First-principles data

| Compound | Space group | Case | lab value | Method | Remark | Atomic volume [Å3/atom] |
|---|---|---|---|---|---|---|
| TiPd2 | I4/mmm | at 20 GPa | - | r2SCAN | - | 14 |
| orthorhombic Sr$_2$Co$_2$In | Immm, No. 71 | spin-unpolarized | - | r²SCAN+rVV10 | - | 23 |
| trigonal BaSrFe$_4$O$_8$ | P$\bar{3}$1m, No. 162 | - | volume = 14.62 Å³/atom (diffraction) | r2SCAN | not the ground state | 15 |
| monoclinic Ca$_2$HgO$_2$I$_2$ | C2/m, No. 12 | - | - | LDA | - | 22 |